DFT results

r2SCAN+rVV10 predicts that ordered Zr0.25Ti0.75O2 in C222, #21 (ε_[010] = +1%, uniaxial) (remark: doubtful) has a hole effective mass (harmonic mean over directions) of 2.500 m_e.
GLLB-SC gives a two-dimensional (2D) nanosheet of ordered W0.5Mo0.5Te2 (ε = +6% along the shortest lattice translation, zero transverse strain) a hole effective mass (harmonic mean over directions) of 0.447 m_e.
optB88-vdW predicts that CaGeCl4 in P4/nmm, #129 has a hole effective mass (harmonic mean over directions) of 1.276 m_e.
r2SCAN meta-GGA predicts that anhydrite II (CaSO4) ((001)-plane biaxial strain: -0.8%) has a hole effective mass (harmonic mean over directions) of 3.396 m_e, a strain energy of 1.275 meV atom⁻¹ and a mean in-plane stress σ∥ (positive = tensile) of -1.509 GPa.
DFT (PBE) gives ordered Cs2Hg0.5Cd0.5Te in R-3m, #166 ((0001)-plane biaxial strain: -2%) (remark: doubtful) a hole effective mass (harmonic mean over directions) of 0.766 m_e.
WC gives BiInGa2O6 in P-3m1, #164 a hole effective mass (harmonic mean over directions) of 2.051 m_e.
r2SCAN meta-GGA predicts that a two-dimensional (2D) nanosheet of MoSeTe (biaxially strained in plane by +3.6%) has a hole effective mass (harmonic mean over directions) of 2.625 m_e, a strain energy of 30.94 meV atom⁻¹ and a mean in-plane 2D stress (positive = tensile) of 3.886 N/m.
DFT (PBE) predicts that YAlO3 in R32, #155 (ε_[0001] = -1%, uniaxial) (remark: doubtful) has a hole effective mass (harmonic mean over directions) of 1.724 m_e.
DFT (PBEsol) predicts that Ge2SiN4 in R3m (+3% biaxial strain in the (11-20) plane) (remark: doubtful) has a hole effective mass (harmonic mean over directions) of 0.718 m_e.
DFT-LDA gives ordered CdS0.5Se0.5 in I212121, #24 ((001)-plane biaxial strain: +1%) a hole effective mass (harmonic mean over directions) of 0.141 m_e.
LAK gives Sn2BiTaO6 in R-3, #148 a hole effective mass (harmonic mean over directions) of 0.605 m_e.
DFT-LDA predicts that 2H-WSe2 in P63/mmc, #194 has a hole effective mass (harmonic mean over directions) of 0.841 m_e. In the lab, WSe2 (monolayer, P63/mmc) shows a hole mass of 0.45 m_e (monolayer, temperature dependence of Shubnikov-de Haas oscillation amplitude).